{"formula": "CdNaSb", "sg": "P4/nmm, no. 129", "xc": "GGA-PBEsol", "elastic constant C33 [GPa]": 49.90, "elastic constant C44 [GPa]": 10.65, "Poisson's ratio (Hill average)": 0.320, "longitudinal speed of sound in a polycrystal [km/s]": 2.989, "transverse speed of sound in a polycrystal [km/s]": 1.538, "elastic Debye temperature [K]": 171.3, "expt.": "CdNaSb (Pnma): longitudinal speed of sound = 2.836 km/s (ceramic, measured speed of sound), transverse speed of sound = 1.564 km/s (ceramic, measured speed of sound)"}
{"formula": "Mg5S4Se", "sg": "R3m, no. 160", "xc": "PET-OMat-S (machine-learned potential)", "remark": "without LO-TO splitting", "highest zone-center phonon frequency [cm⁻¹]": 396}
{"formula": "MnPdPt3Ni3", "sg": "P4mm", "xc": "SevenNet-l3i5 (machine-learned potential)", "elastic constant C44 [GPa]": 2.23, "Poisson's ratio (Hill average)": 0.414}
{"formula": "Co2Al5", "sg": "P63/mmc", "case": "+3% biaxial strain in the (0001) plane, other dimensions held", "xc": "PET-OMAD-S (machine-learned potential)", "energy relative to the unstrained cell [meV/atom]": 21.63, "mean in-plane stress, positive in tension [GPa]": 7.947}
{"formula": "GeSb2S2Te2", "sg": "Cm", "case": "at 0.5 GPa", "xc": "GGA-PBEsol", "volume [Å³ per atom]": 27}
{"formula": "LiVC2O6", "sg": "R32", "xc": "GGA-PBE", "density of states within about 0.2 eV of the Fermi level [states/eV per atom]": 0.468, "spin polarisation near the Fermi level [%]": 100, "largest spin moment on one atom [μB]": 1.847}
{"formula": "Pb2ZrTiO6", "sg": "Pmm2", "case": "-2.25% biaxial strain in the (001) plane", "xc": "GGA-PBE", "energy relative to the unstrained cell [meV/atom]": 4.090, "mean in-plane stress, positive in tension [GPa]": -1.841}
{"formula": "cubic manganese hexafluorozirconate", "sg": "Fm-3m, no. 225", "xc": "RPBE", "net magnetic moment [μB per atom]": 0.6}
{"formula": "Hg2SeTe", "sg": "R3m, no. 160", "case": "+1% uniaxial strain along [0001]", "xc": "GGA-PBE", "energy relative to the unstrained cell [meV/atom]": 0.462, "uniaxial stress, positive in tension [GPa]": 0.512}
{"formula": "K2ClI", "sg": "R-3m, no. 166", "xc": "MACE-MPA-0 (machine-learned potential)", "volume [Å³ per atom]": 39}
{"formula": "Hf3SrBa2O9", "sg": "Cmmm, no. 65", "xc": "GGA-PBE", "density [g/cm³]": 7.925, "mean distance to the nearest neighbour [Å]": 2.254, "lattice constant a [Å]": 5.906, "lattice constant b [Å]": 17.70, "lattice constant c [Å]": 4.175, "mean distance from the Hf site to its 6 nearest neighbours [Å]": 2.087}
{"formula": "TiHf3N4", "sg": "Cmmm, no. 65", "case": "-2% biaxial strain in the (100) plane", "xc": "r2SCAN meta-GGA", "longest distance from Hf to its first shell of neighbours [Å]": 2.235, "strain normal to the (100) plane [%]": 1.411}
{"formula": "FeTlCs2F6", "sg": "Fm-3m, no. 225", "xc": "HSE06 hybrid DFT", "net magnetic moment [μB per atom]": 0.5}
{"formula": "Ti4AlN3", "sg": "P63/mmc", "case": "+2% biaxial strain in the (0001) plane, other dimensions held", "xc": "PET-MAD-S 1.6 (machine-learned potential)", "energy relative to the unstrained cell [meV/atom]": 12.34, "mean in-plane stress, positive in tension [GPa]": 8.442}
{"formula": "WTaHfN3", "sg": "Imm2, no. 44", "xc": "r2SCAN meta-GGA", "density of states within about 0.2 eV of the Fermi level [states/eV per atom]": 0.335}
{"formula": "Ga2In4PNAs4", "sg": "C222, no. 21", "xc": "GGA-PBE", "formation energy [eV per atom]": -0.2}